* TlNO3 (R3m): DFT (PBEsol) stiffness matrix element C33 13.29 GPa, stiffness matrix element C44 4.02 GPa, Poisson's ratio from the Hill-averaged bulk and shear moduli 0.367, aggregate compressional wave velocity VP 2.140 km s⁻¹, aggregate shear-wave velocity VS 0.981 km s⁻¹, θD from elastic constants 128.4 K
* ordered Ba0.5Ca0.5 (No. 65): WC volume per atom 45.9 Å^3/atom
* hexagonal tungsten disilicide, +1.6% uniaxial strain along [11-20]: DFT-LDA (remark: without LO-TO splitting) highest optical phonon frequency at Γ 427 1/cm; vs lab value: WSi2 (I4/mmm): highest zone-centre phonon = 450 cm⁻¹ (film, Raman scattering)
* InGaSe2 (P3m1), +4.5% shear strain between [11-20] and [0001]: HSE06+D3 calculated E_gap 1.33 eV
* Zn3BeO4 (No. 115): TASK hole conductivity effective mass (directional harmonic mean) 0.875 m0
* LaAg3Zn (Cm): r2SCAN+SOC average DOS within approximately ±0.2 eV of the Fermi level 0.474 states/eV per atom
* InGaS2Te (Cc): vdW-DF-cx ΔEf -0.50 eV/atom
* PbCoTi2 (No. 216): DFT (PBEsol) K0 135 GPa
* RhGdH6 (No. 166): DFT (r2SCAN) average electron effective mass 0.51 m0
* Cd3PbSe3Te (No. 25), -1.5% biaxial strain in the (010) plane: rev-vdW-DF2 calculated Eg (direct) 1.514 eV
* SrPdTe (I41md): PET-OMAD-S (machine-learned potential) shear modulus (VRH average) 22.61 GPa, Young's modulus (Voigt–Reuss–Hill average) 60.24 GPa, stiffness matrix element C11 87.71 GPa, stiffness matrix element C12 30.99 GPa, stiffness matrix element C13 47.29 GPa, stiffness matrix element C33 131.9 GPa
* CaAlLaAg (P4mm): DFT (PBEsol) (remark: without LO-TO splitting) highest optical phonon frequency at Γ 215 1/cm
* MgCaRb2F6 (No. 225), at 1.5 GPa: DFT (r2SCAN) calculated Eg (direct) 8.107 eV
* ordered Ti5Al0.5Ga0.5 (No. 12): PET-OMat-S (machine-learned potential) aggregate shear-wave velocity VS 2.809 km s⁻¹, θD from elastic constants 366.3 K
* ordered In1.5Ga0.5NSb (No. 8): DFT (r2SCAN) theoretical density 6.383 g/cm^3, avg. NN distance rNN 2.257 Å, a 12.73 Å, b 3.958 Å, lattice constant c 7.158 Å, lattice parameter β (conventional cell) 98.53 deg
* ordered Sn0.3Ge0.6Si0.1 (No. 160): rev-vdW-DF2 volume per atom 27.3 Å^3/atom